First-principles data

We ran PET-OMat-S (machine-learned potential) on ZrTi9Ge6 (Amm2, orthorhombic) (-0.8% biaxial strain parallel to (010)) and found that its mean atomic volume is 16.4 A^3/atom. When BST50 (Pm, monoclinic) ((001) in-plane biaxial strain of +2.4%, no out-of-plane cell relaxation) is calculated with DFT (PBEsol) (remark: doubtful), the hole effective mass (harmonic mean over directions) is 1.308 m_0. We ran Stillinger-Weber (force field) on wurtzite GaN (P63mc) (+1% uniaxial strain along [1-100]) and found that its min. optical phonon freq. at Γ (imag. as negative) is 171.2 cm^-1. When ZnMnO2 (P4mm, tetragonal) is calculated with DFT (PBEsol), the net magnetization is 0.94 μ_B/atom. When Al3As2Sb (I-4m2, tetragonal) is calculated with AM05 (remark: doubtful), the static dielectric constant is 12.4. We ran r2SCAN meta-GGA on Dion–Jacobson layered perovskite rubidium calcium niobate and found that its mean atomic volume is 14.4 A^3/atom. In experiments on RbCa2Nb3O10 (P4/mmm), the volume is 13.88 Å³/atom (298 K, diffraction). We ran r2SCAN meta-GGA on CoCu (P-6m2, hexagonal) (remark: doubtful: it includes the strain energy of another functional's geometry) and found that its ΔH_f is 0.11 eV/atom. When Li4MgZnSiGeO8 (Pm, monoclinic) is calculated with HSE06 hybrid DFT, the calculated min. direct gap is 5.777 eV. When GaAlO3 (Cm, monoclinic) (-2.25% biaxial strain parallel to (100)) is calculated with PET-OMat-S+D3(BJ) (machine-learned potential), the mean atomic volume is 9.9 A^3/atom. We ran PET-OMat-S (machine-learned potential) on NaSb3O9 (P6/mmm, hexagonal) and found that its mean atomic volume is 14.8 A^3/atom. When a nanosheet of vanadium disulfide is calculated with LDA (VWN), the DOS near E_F (about ±0.2 eV) is 0.753 states/eV per atom, the spin polarisation near the Fermi level is -17.24 % and the maximum atom-resolved spin moment is 0.486 Bohr magnetons. When Ti3SeS2 (P-6m2, hexagonal) (-1% axial strain in the [0001] direction) is calculated with DFT (PBE), the unit-cell edge length a is 3.327 angstrom, the c-axis length is 9.750 angstrom, the density is 5.094 g/cm3, the average nearest-neighbor distance ⟨d_NN⟩ is 2.497 angstrom, the min. S–1NN distance is 2.478 angstrom and the distance from sulfur to the furthest atom in its first coordination sphere is 2.490 angstrom. When ZrTi3Si3Ge (Pm, monoclinic) ((001) in-plane biaxial strain of -2.25%, no out-of-plane cell relaxation) is calculated with PET-OMat-S (machine-learned potential), the energy difference ΔE with respect to the unstrained lattice is 17.82 meV/atom and the avg. in-plane stress (+ = tension) is -8.331 GPa. We ran DFT-LDA on PbCdSSe (P63mc, hexagonal) and found that its calculated E_g is 0.94 eV. We ran DFT (PBEsol) on PtCuSn2 (P-3m1, trigonal) and found that its ΔH_f is -0.35 eV/atom. When MnGe3SSe3 (R3m) is calculated with SevenNet-0 (machine-learned potential) (remark: doubtful: it relaxed to a cell whose proportions differ from the given one's by over 8%; without LO-TO splitting), the maximum zone-center phonon frequency (no LO-TO splitting) is 226 cm^-1. We ran PET-OMAD-S+D3(BJ) (machine-learned potential) on wurtzite AlN (P63mc) (+1.5% biaxial strain in the (0001) plane) and found that its energy difference ΔE with respect to the unstrained lattice is 6.199 meV/atom and its avg. in-plane stress (+ = tension) is 6.221 GPa. We ran PET-OMat-S (machine-learned potential) on ZrWS8 (P422) and found that its mean atomic volume is 19.0 A^3/atom. When Ta2S5 (C2/m, monoclinic) is calculated with DFT (PBEsol), the ΔH_f is -0.66 eV/atom. We ran r2SCAN meta-GGA on CsFeBr4 (P4/mmm) (remark: doubtful) and found that its hole effective mass (harmonic mean over directions) is 1.095 m_0. We ran SevenNet-0 (machine-learned potential) on FeIrPtNi (P2/m, monoclinic) (remark: not the ground state) and found that its mean atomic volume is 13.3 A^3/atom. When RuAg (P4/mmm, tetragonal) is calculated with r2SCAN meta-GGA (remark: doubtful), the ΔH_f is 0.62 eV/atom. When Sc3AlGe (Pm-3m, cubic) is calculated with DFT (PBE), the bulk elastic modulus is 61 GPa. When AlSbP2Cl2 (P2/m, monoclinic) is calculated with DFT (PBEsol), the ΔH_f is -0.32 eV/atom. We ran PET-OMat-S (machine-learned potential) on In2Ga3BSb6 (Pmm2, orthorhombic) and found that its bulk elastic modulus is 45 GPa. When a nanosheet of bismuth telluride iodide (biaxial in-plane strain ε = -0.75%) is calculated with PET-OMAD-S (machine-learned potential), the min. optical phonon freq. at Γ (imag. as negative) is 62.93 cm^-1. We ran PET-OMAD-S (machine-learned potential) on Cd2ZnSe3 (P3m1, trigonal) and found that its c44 is 15.89 GPa, its Poisson's ratio from the Hill-averaged bulk and shear moduli is 0.347, its longitudinal wave speed c_L in a polycrystal is 3.749 km/s, its polycrystalline transverse sound velocity is 1.815 km/s and its Debye temperature Θ_D from the average sound velocity is 204.6 K. When Ru2FeSn (Fm-3m) is calculated with DFT (PBEsol), the mean atomic volume is 14.5 A^3/atom. Experiment gives it a volume of 14.91 Å³/atom (diffraction). When In4P2AsSb (R3m, rhombohedral) is calculated with revPBE+D3(BJ), the calculated E_g is 0.00 eV. We ran PW91 on MnPd (Pm-3m, cubic) (at the lattice parameters of MnHg) and found that its net magnetization is 0.00 μ_B/atom. We ran DFT (PBE) on Ba2HfPbO6 (P4/mmm, tetragonal) (+3% biaxial strain parallel to (001)) and found that its min. optical phonon freq. at Γ (imag. as negative) is -70.41 cm^-1. When PdNi3GeSi (Pmma, orthorhombic) is calculated with PET-OMat-S (machine-learned potential) (remark: without LO-TO splitting), the maximum zone-center phonon frequency (no LO-TO splitting) is 398 cm^-1.